r2SCAN predicts that cubic LiYRuH₆ (space group F-43m) has a compression modulus of 74 GPa. r2SCAN gives tetragonal Mg₃MnTe₄ (space group P-4m2) a compression modulus of 38 GPa. r2SCAN+rVV10 gives rhombohedral ZnSnF₆ (space group R-3) a compression modulus of 37 GPa. When ScO2H (Pnma) is measured, the bulk modulus is 101 GPa (powder, in situ X-ray diffraction to 4.12 GPa). r2SCAN predicts that ScO2H (space group R-3m) has a compression modulus of 169 GPa. r2SCAN+rVV10 predicts that monoclinic Sb₃AsTe₃ (space group P2₁/m) has a compression modulus of 27 GPa. r2SCAN+rVV10 gives defect chalcopyrite ZnAl₂Te₄ a compression modulus of 37 GPa. PBEsol gives monoclinic V₆W₃Mo (space group P2₁/m) a compression modulus of 244 GPa. r2SCAN predicts that ZnMnS2 (space group P3m1) has a compression modulus of 68 GPa. r2SCAN predicts that NiAs-type NbS (space group P63/mmc) has a compression modulus of 187 GPa. r2SCAN gives anti-PbCl2-type Cs₂Se a compression modulus of 13 GPa. r2SCAN+rVV10 predicts that orthorhombic SiNF (space group Pmn2₁) has a compression modulus of 82 GPa. r2SCAN predicts that MoZnAl2 (space group I4/mmm) has a compression modulus of 154 GPa. r2SCAN gives Ti8GeSi7 (space group P-1) a compression modulus of 152 GPa. r2SCAN+rVV10 gives orthorhombic MgGeAsP (space group I2₁2₁2₁) a compression modulus of 67 GPa. r2SCAN gives monoclinic Sr₄Zn₃Ga (space group Pm) a compression modulus of 28 GPa. r2SCAN+rVV10 gives anti-Ruddlesden-Popper Ca₄Sb₂O a compression modulus of 55 GPa. r2SCAN gives Ti4PbC3 (space group R-3m) a compression modulus of 169 GPa. r2SCAN+rVV10 gives chalcopyrite MgSnAs₂ a compression modulus of 55 GPa. r2SCAN+rVV10 predicts that tetragonal Li₂BeI₄ (space group I-42m) has a compression modulus of 14 GPa. r2SCAN gives Tl2BaTe2 (space group R-3m) a compression modulus of 21 GPa. r2SCAN+rVV10 predicts that rhombohedral Sc₂GeSe (space group R-3m) has a compression modulus of 82 GPa. r2SCAN gives tetragonal Sr₂CuO₂Se (space group P4/mmm) a compression modulus of 80 GPa. r2SCAN+U gives rhombohedral Cu₃Co₃Te₂O₁₂ (space group R-3) a compression modulus of 163 GPa. r2SCAN gives tetragonal V₈Ga (space group I4/mmm) a compression modulus of 153 GPa. r2SCAN+rVV10 predicts that kalicinite (KHCO₃) has a compression modulus of 30 GPa. r2SCAN predicts that orthorhombic Ti₃GeC (space group Cmcm) has a compression modulus of 167 GPa. r2SCAN predicts that monoclinic Na₃InF₆ (space group P2₁/c) has a compression modulus of 46 GPa. r2SCAN gives thortveitite-type Cd₂As₂O₇ (space group C2/m) a compression modulus of 105 GPa. r2SCAN+rVV10 predicts that monoclinic NaBaI₃ (space group P2₁/c) has a compression modulus of 16 GPa. r2SCAN gives Dy4CoAl (space group F-43m) a compression modulus of 63 GPa. r2SCAN+rVV10 gives monoclinic C₆H₄BO₂Br (space group C2/c) a compression modulus of 11 GPa. r2SCAN gives tetragonal Hg₃ZnTe₄ (space group I-42m) a compression modulus of 42 GPa.